Computed values

Sc2O3 (scandium(III) oxide) (No. 148), at a pressure of 4 GPa by r²SCAN => volume 12.1 Å³/atom; vs measured: Sc2O3 (Ia-3) at ambient pressure: volume 11.92 Å³/atom (diffraction)
InGaAlSb3 (No. 156) by rSCAN => formation energy -0.23 eV/atom
WMoO6 (P21/m), +2% biaxial strain in the (001) plane by r2SCAN+rVV10 => hole mass (harmonic mean over directions) 1.772 m_e, energy relative to the unstrained cell 8.434 meV/atom, mean in-plane stress, positive in tension 5.252 GPa
TaCoAl2 (No. 139) by DFT-LDA (remark: not the ground state) => density of states within about 0.2 eV of the Fermi level 1.089 states/eV per atom, mean Fermi velocity 2.602 10⁵ m/s, spin polarisation near the Fermi level -4.59 %, largest spin moment on one atom 0.093 μB
tetragonal dimanganese antimonide (No. 129), -0.8% (001) biaxial strain by DFT-LDA => net magnetic moment 0.00 μB/atom; vs measured: unstrained Mn2Sb (P4/nmm): saturation moment per atom 0.553 μB (polycrystal, SQUID magnetometry)
GeSiO4 (No. 69) by GGA-PBE => theoretical smallest direct gap 4.175 eV
ZrSnHf2Si4O16 (No. 71), -3.6% biaxial strain parallel to (001), zero out-of-plane strain by r2SCAN+D3(BJ)-ATM => theoretical band gap 3.09 eV
WSiC2 (No. 156), P3m1-type order, 38% pairs of dissimilar atoms by rev-vdW-DF2 (remark: doubtful: it includes the strain energy of another functional's geometry) => energy relative to the P63mc order -68.97 meV/atom